Simulation summary

GGA-PBEsol gives TaS$_{4}$ (P4/mcc, #124) a density of states within about 0.2 eV of the Fermi level of 0.221 states/eV per atom, a shear modulus (Hill average) of 56.01 GPa, a Young's modulus (Hill average) of 134.7 GPa, an elastic constant C11 of 176.5 GPa, an elastic constant C12 of 35.37 GPa and an elastic constant C13 of 18.68 GPa.
DFT-LDA gives rock-salt nickel monoxide (remark: doubtful) a density of states within about 0.2 eV of the Fermi level of 0.891 states/eV per atom, a mean Fermi velocity of 4.272 10⁵ m/s, a shear modulus (Hill average) of 54.70 GPa, a Young's modulus (Hill average) of 153.5 GPa, an elastic constant C11 of 384.9 GPa and an elastic constant C12 of 205.2 GPa. In experiments on it, the shear modulus is 90.77 GPa (single crystal, 298 K), the Young's modulus is 220 GPa (298 K, fully dense), the C11 is 271 GPa (298 K, ultrasonic) and the C12 is 125 GPa (NaCl-type, 296 K).
GGA-PBE predicts that L21-TiNi$_{2}$Al has a density of states within about 0.2 eV of the Fermi level of 0.884 states/eV per atom and a mean Fermi velocity of 2.845 10⁵ m/s.
GGA-PBEsol gives ZrTaTi2Si4 (Pmm2) (at 9 GPa) a density of states within about 0.2 eV of the Fermi level of 0.511 states/eV per atom.
GGA-PBEsol gives Cs$_{2}$LiInI$_{6}$ (P4/mmm, #123) (pressurized to 0.5 GPa) (remark: doubtful) a density of states within about 0.2 eV of the Fermi level of 0.165 states/eV per atom.
GGA-PBEsol gives Nb$_{5}$C$_{2}$N$_{3}$ (R$\bar{3}$m, #166) (pressurized to 8 GPa) a density of states within about 0.2 eV of the Fermi level of 0.425 states/eV per atom.
LDA (VWN) predicts that RhAl$_{2}$ (Fm$\bar{3}$m, #225) has a density of states within about 0.2 eV of the Fermi level of 0.476 states/eV per atom and a mean Fermi velocity of 8.056 10⁵ m/s.
GGA-PBEsol gives MnBC (P$\bar{6}$m2, #187) a density of states within about 0.2 eV of the Fermi level of 0.316 states/eV per atom, a mean Fermi velocity of 4.674 10⁵ m/s, a spin polarisation near the Fermi level of -41.41 % and a largest spin moment on one atom of 3.356 μB.